Simulation summary

* Al1 Ni4 Y16 Zn3 in R3m, #160: DFT-PBE cell volume per atom 25 Å³/atom
* F6 Ir1 Na1 Rb1 in P312, #149: DFT-PBEsol cell volume per atom 18 Å³/atom
* Fe3NiS6 in R-3: DFT-PBEsol cell volume per atom 14 Å³/atom
* Ag2 Rb1 Se2 Tl1 in Pmma, #51: PET-MAD-S 1.6 (machine-learned potential) cell volume per atom 28 Å³/atom
* Ba3 O1 S4 Si1 in R3m, #160, under an applied pressure of 1 GPa: r²SCAN+SOC cell volume per atom 27 Å³/atom
* Cd1 N3 in P2_1/c, #14: rev-vdW-DF2 cell volume per atom 15 Å³/atom
* Al5 Ta1 in R32, #155: DFT (LDA) cell volume per atom 16 Å³/atom
* Mo3W3Si2 in R32: SevenNet-l3i5 (machine-learned potential) cell volume per atom 15 Å³/atom
* FeCo3Pt in P21/m, +1.5% biaxial strain in the (001) plane: EAM (force field) cell volume per atom 12 Å³/atom
* Ba2 Ge1 Hf1 O6 in P4/mmm, #123, uniaxial strain ∥ [100]: +1%: PET-OMat-S (machine-learned potential) cell volume per atom 14 Å³/atom
* N2 Ni3 Y3 Zn2 in R-3m, #166: PET-OMat-S (machine-learned potential) cell volume per atom 16 Å³/atom
* O4 Si1 Zr1 in Pmmm, #47: DFT-PBEsol cell volume per atom 11 Å³/atom [experimental value: O4 Si1 Zr1 (I41/amd): volume 10.99 Å³/atom (diffraction)]
* Au1 Ir1 Y2 in Fm-3m, #225: rev-vdW-DF2 cell volume per atom 21 Å³/atom
* AgCd5 in I4/mcm: HSE12s cell volume per atom 23 Å³/atom
* Bi1 Cs4 Li2 P1 in Amm2, #38: DFT-r2SCAN cell volume per atom 41 Å³/atom
* Ca3 N1 P2 Y1 in Immm, #71, uniaxial strain ∥ [001]: +0.75%: DFT-PBEsol cell volume per atom 22 Å³/atom
* C6H8N3O5Re in P-1, #2, under an applied pressure of 6 GPa: r²SCAN+D3(BJ) cell volume per atom 8 Å³/atom [experimental value: C6H8N3O5Re (P-1) at ambient pressure: volume 10.56 Å³/atom (292 K, diffraction)]
* Ni1 Pt1 Si4 Zr2 in Pm, #6, biaxial ε∥ = -1.5%, (100) plane: DFT-r2SCAN cell volume per atom 16 Å³/atom
* As1 B1 In1 P1 in R3m, #160: DFT-PBEsol cell volume per atom 18 Å³/atom
* CaPbSn2Te4 in Cmmm: DFT-r2SCAN cell volume per atom 33 Å³/atom
* Ag2 Be1 Pb1 Te4 in Ama2, #40: PET-MAD-S 1.6 (machine-learned potential) cell volume per atom 32 Å³/atom
* Bi1 La1 in P4/mmm, #123, under an applied pressure of 3 GPa: TM cell volume per atom 30 Å³/atom
* Cd4 S1 Te4 Zn1 in Cm, #8: DFT-PBEsol cell volume per atom 31 Å³/atom
* Mo1 Nb8 in I4/mmm, #139: DFT-PBEsol cell volume per atom 17 Å³/atom